Computed values

At the PBE level, the (010) surface of TaNb2N3 (Amm2) (4.4 Å film) shows an electron work function of 3.93 eV.
At the optB86b-vdW level, a nanosheet of WSeTe (Imm2, orthorhombic) (1L) shows an ionization potential of 4.99 eV.
At the LDA level, a sheet of HfZrSe2Te2 (Pm) (1 layer) shows a density of states N(E) averaged over approximately E$_{F}$ ± 0.2 eV of 0.223 states/eV per atom.
At the PBE level, a (11$\bar{2}$0)-oriented surface of Ga$_{3}$PAsSb (P3m1, trigonal) (thickness t = 6.2 Å) shows an E$_{vac}$ − E$_{CBM}$ of 4.63 eV.
According to PBEsol, a (1 0 0)-oriented surface of C49 titanium disilicide (thickness t = 3.5 Å) has an average nearest-neighbor distance of 2.432 Å, a film thickness measured between the outermost atomic centers of 2.374 Å and a minimum atomic pair distance r$_{min}$ of 2.370 Å.
At the PBEsol level, a (1 0 0)-oriented surface of lanthanum copper oxyselenide (P4/nmm, tetragonal) (thickness t = 8.0 Å) shows a surface formation energy of 0.79 J/m^2.
According to PBE, a (1 0 0)-oriented surface of HfZrSiGe (Pmn2$_{1}$, orthorhombic) (thickness t = 7.6 Å) (remark: doubtful: it includes the strain energy of another functional's geometry) has a surface formation energy of 1.66 J/m^2.
At the PBEsol level, a (1 1 1)-oriented surface of RuAg$_{2}$ (Fm$\bar{3}$m, cubic) (thickness t = 7.2 Å) (remark: doubtful: it includes the strain energy of another functional's geometry) shows a surface formation energy of 0.94 J/m^2.
At the PBEsol level, a neutral Cu vacancy in Cu (Fm-3m) (27-atom cell, from the pure elements) shows an energy of formation of 1.14 eV. In the lab, Cu (Fm-3m) shows a vacancy formation energy of 1.17 eV (monovacancy, trapping model analysis, positron annihilation).
According to HSE06, a (1 1 0)-oriented surface of rock-salt barium sulfide (thickness t = 9.1 Å) has a theoretical electronic band gap of 3.09 eV. Experiment gives bulk BaS (Fm-3m) a band gap of 4.0 eV.
At the LDA level, a neutral boron monovacancy (VB) (2-fold site) in GaB$_{2}$N$_{2}$As (Cm, monoclinic) (36-atom cell, chemical potentials of the pure elements) shows an energy of formation of 0.74 eV.
According to LDA, a (1 1 0)-oriented surface of zinc-blende cadmium sulfide (F$\bar{4}$3m, cubic) (thickness t = 18.5 Å) has an E$_{vac}$ − E$_{CBM}$ of 4.58 eV. When CdS (P63mc) is measured, the electron affinity is 4.8 eV (single crystal, photoemission).
According to r2SCAN, cadmium diphosphide (I4$_{1}$22, tetragonal) has a theoretical widest band gap in the vicinity of the Fermi level of 0.979 eV and a theoretical gap between the highest occupied and lowest unoccupied levels of 0.979 eV. As measured, CdP2 (P43212) has a band gap of 2.02 eV (single crystal, 293 K).
According to PBEsol, a (0 0 1)-oriented surface of B20 rhodium germanide (thickness t = 9.7 Å) has a density of states N(E) averaged over approximately E$_{F}$ ± 0.2 eV of 0.532 states/eV per atom.
At the PBE level, a nanosheet of lead bromochloride shows an E$_{vac}$ − E$_{CBM}$ of 4.26 eV.
According to r2SCAN+D3(BJ), a nanosheet of ordered GaSe$_{0.5}$S$_{0.5}$ (P6$_{3}$mc, hexagonal) (2 ML) has an average nearest-neighbor distance of 2.393 Å, a z$_{max}$ − z$_{min}$ of the atomic positions of 12.60 Å and a mean layer spacing of 7.934 Å.
According to PBE, a (0 0 1)-oriented surface of TiMo$_{2}$Si$_{6}$ (C222, orthorhombic) (thickness t = 13.0 Å) has a density of states N(E) averaged over approximately E$_{F}$ ± 0.2 eV of 0.468 states/eV per atom.
At the r2SCAN level, a (11$\bar{2}$0)-oriented surface of Sn$_{2}$GeSeTe$_{2}$ (P3m1, trigonal) (thickness t = 8.5 Å) shows a theoretical electronic band gap of 0.95 eV.
At the r2SCAN+D3(BJ) level, a sheet of In5GaSe6 (Cm) (1 layer) (remark: doubtful) shows an E$_{vac}$ − E$_{CBM}$ of 4.23 eV.
At the SCAN level, a (10$\bar{1}$0)-oriented surface of InAlS$_{3}$ (R$\bar{3}$, rhombohedral) (thickness t = 7.3 Å) (remark: doubtful: it includes the strain energy of another functional's geometry) shows a surface formation energy of 0.31 J/m^2.
At the PBE level, Ni$_{2}$PtPd$_{3}$Si$_{3}$ (Amm2, orthorhombic) shows a theoretical electronic band gap of 0.00 eV.
According to PBEsol, ordered Mg$_{3}$Sb$_{1.5}$As$_{0.5}$ (R$\bar{3}$m, rhombohedral) has a Debye temperature derived from elastic moduli of 286.2 K.
At the EAM (force field) level, the (100) surface of Fe2PtPd (I4/mmm) (5.7 Å film) shows a surface formation energy of 2.17 J/m^2.
According to LDA, PbSb$_{2}$Te$_{4}$ (R$\bar{3}$m, rhombohedral) has a V/N of 31.6 Å3/atom.